Calculated properties

Ba$_{2}$CaMgAl$_{2}$F$_{14}$ (#15) | r2SCAN | G: 35 GPa | Young's modulus: 90 GPa
CdPtTeO$_{6}$ (#163) | r2SCAN+rVV10 | G: 58 GPa | Young's modulus: 152 GPa
barite (BaSO$_{4}$) | r2SCAN | G: 20 GPa | Young's modulus: 54 GPa [experimental value: shear modulus = 22.8 GPa (295 K, Voigt-Reuss-Hill average of measured elastic constants), Young's modulus = 57.8 GPa (barite, polycrystal, natural massive barite)]
Mo$_{2}$O$_{3}$ (#167) | r2SCAN+U | G: 59 GPa | Young's modulus: 161 GPa
Dy$_{3}$NiGaSe$_{7}$ (#173) | r2SCAN | G: 31 GPa | Young's modulus: 79 GPa
βII-Li$_{2}$MnSiO$_{4}$ | r2SCAN+U | G: 47 GPa | Young's modulus: 120 GPa
Nd$_{2}$Fe$_{15}$Al$_{2}$ (#166) | r2SCAN | G: 50 GPa | Young's modulus: 132 GPa
RbCu$_{2}$I$_{3}$ (#63) | r2SCAN+rVV10 | G: 8 GPa | Young's modulus: 22 GPa